Computed values

karrooite (MgTi2O5) [Cmcm]
functional: WC
remark: doubtful: it includes the strain energy of another functional's geometry
enthalpy of formation: -3.06 eV atom⁻¹
measured: formation enthalpy -2509.3 kJ/mol (298 K, solution calorimetry)

hexagonal CdZnSSe [P-6m2]
functional: PBE0
calculated Eg: 1.54 eV
measured: Cd0.5Zn0.5S0.5Se0.5 (wurtzite, P63mc): band gap 2.43 eV (film, 300 K, optical transmission)

orthorhombic Fe₆Co₅Ni [Cmmm], under biaxial strain of -1% in the (100) plane
functional: GGA-PBE
a: 5.756 Å
lattice constant b: 16.79 Å
cell parameter along the c axis: 2.835 Å
mass density: 8.345 g/cc
average nearest-neighbour interatomic distance: 2.452 Å
minimum first-shell distance around Ni: 2.470 Å

orthorhombic AgInBi₂ [Immm], under biaxial strain of -1% in the (001) plane
functional: MS2
mean density of states in a window of roughly ±0.2 eV centred on EF: 0.475 states/eV per atom
mean Fermi velocity ⟨vF⟩: 9.033 10⁵ m/s